Calculated properties

trigonal CrNbS₂Se₂ in P3m1, no. 156; optB88-vdW; density of states within about 0.2 eV of the Fermi level: 0.599 states/eV per atom
hexagonal AgNiRu₆ in P6̄m2, no. 187; DFT (PBEsol); density of states within about 0.2 eV of the Fermi level: 1.521 states/eV per atom
MnP-type nickel monosilicide; r2SCAN meta-GGA; density of states within about 0.2 eV of the Fermi level: 0.264 states/eV per atom; melting point: 1276 K [expt.: melting point = 996 °C]
cubic CeNi₄Zr in F4̄3m, no. 216; revTPSS; density of states within about 0.2 eV of the Fermi level: 1.461 states/eV per atom
hcp copper in P6₃/mmc, no. 194, (112̄0) in-plane biaxial strain of -2.4%; WC; density of states within about 0.2 eV of the Fermi level: 0.316 states/eV per atom; mean Fermi velocity: 9.715 10⁵ m/s; mean in-plane stress, positive in tension: -5.712 GPa
hexagonal B₂Ru₃Zr in P6/mmm, no. 191; DFT (PBE); density of states within about 0.2 eV of the Fermi level: 0.835 states/eV per atom
LuOs3B2 in P6/mmm, -1.6% biaxial strain in the (10-10) plane; DFT (PBE); density of states within about 0.2 eV of the Fermi level: 0.516 states/eV per atom; energy relative to the unstrained cell: 8.851 meV/atom; mean in-plane stress, positive in tension: -7.304 GPa
trigonal Al₂Si₂Sr in P3̄m1, no. 164; r2SCAN meta-GGA; density of states within about 0.2 eV of the Fermi level: 0.088 states/eV per atom; melting point: 1325 K [expt.: melting point = 1293 K (thermal analysis)]
face-centered cubic nickel, at a pressure of 12 GPa; DFT (PBE); density of states within about 0.2 eV of the Fermi level: 1.597 states/eV per atom; mean Fermi velocity: 2.893 10⁵ m/s; spin polarisation near the Fermi level: -79.04 %; largest spin moment on one atom: 0.616 μB; Drude plasma energy (mean over directions): 7.209 eV; resistivity times mean free path, ρλ (mean over directions): 4.012 10⁻¹⁶ Ω m² [expt.: Ni (Fm-3m): product of resistivity and mean free path = 18.3 10⁻¹⁶ Ω m² (film, 295 K, by Fuchs' model, Fuchs-Sondheimer fit of resistivity against thickness); Ni (Fm-3m) at ambient pressure: plasma energy = 4.9 eV; Ni (fcc, Fm-3m) at ambient pressure: ordered moment = 0.6 μB (for Ni, 0 K, neutron diffraction)]
orthorhombic Si₄TaTiW₂ in Pmm2, no. 25; rVV10; density of states within about 0.2 eV of the Fermi level: 0.445 states/eV per atom
hexagonal AgLi₂O₄Ta in P6̄m2, no. 187; r2SCAN meta-GGA; density of states within about 0.2 eV of the Fermi level: 0.182 states/eV per atom
Ni4GeSi in P-6m2; DFT (PBEsol); density of states within about 0.2 eV of the Fermi level: 0.575 states/eV per atom
trigonal CdGe₂Te₃ in P3̄m1, no. 164; PW91 (remark: doubtful); density of states within about 0.2 eV of the Fermi level: 0.098 states/eV per atom
orthorhombic ordered NbW₀.₅Mo₀.₅ in Pmm2, no. 25, (001) in-plane biaxial strain of -1%; DFT (PBE); density of states within about 0.2 eV of the Fermi level: 0.611 states/eV per atom; energy relative to the unstrained cell: 3.513 meV/atom; mean in-plane stress, positive in tension: -3.287 GPa
Pb2PdHgO4 in P4/mmm; DFT-LDA (remark: doubtful: it relaxed to a cell whose proportions differ from the given one's by over 8%); density of states within about 0.2 eV of the Fermi level: 0.185 states/eV per atom
PbVN2 in R-3m, at 4 GPa; DFT (PBEsol) (remark: doubtful); density of states within about 0.2 eV of the Fermi level: 0.358 states/eV per atom
tetragonal Se₂SnZn in P4mm, no. 99; DFT-LDA; density of states within about 0.2 eV of the Fermi level: 0.296 states/eV per atom; mean Fermi velocity: 4.981 10⁵ m/s
rhombohedral CSiTaV in R3m, no. 160; DFT-LDA; density of states within about 0.2 eV of the Fermi level: 0.865 states/eV per atom; mean Fermi velocity: 3.587 10⁵ m/s
NbW3C4 in Imm2, +3% biaxial strain in the (100) plane; DFT (PBEsol); density of states within about 0.2 eV of the Fermi level: 0.386 states/eV per atom
rhombohedral AgFe₂LiO₆ in R32, no. 155; DFT (PBEsol) (remark: doubtful); density of states within about 0.2 eV of the Fermi level: 0.492 states/eV per atom; spin polarisation near the Fermi level: -16.85 %
AlB2-type titanium diboride, (112̄0) in-plane biaxial strain of -1%; DFT (PBEsol); density of states within about 0.2 eV of the Fermi level: 0.120 states/eV per atom; energy relative to the unstrained cell: 3.636 meV/atom; mean in-plane stress, positive in tension: -6.901 GPa
cubic yttrium dialuminide in Fd3̄m, no. 227; DFT-LDA; density of states within about 0.2 eV of the Fermi level: 0.601 states/eV per atom
ThCr2Si2-type BaRu2As2 in I4/mmm; r2SCAN meta-GGA; density of states within about 0.2 eV of the Fermi level: 0.342 states/eV per atom
orthorhombic CuGe₃Te₄ in Cmmm, no. 65; r2SCAN meta-GGA; density of states within about 0.2 eV of the Fermi level: 0.393 states/eV per atom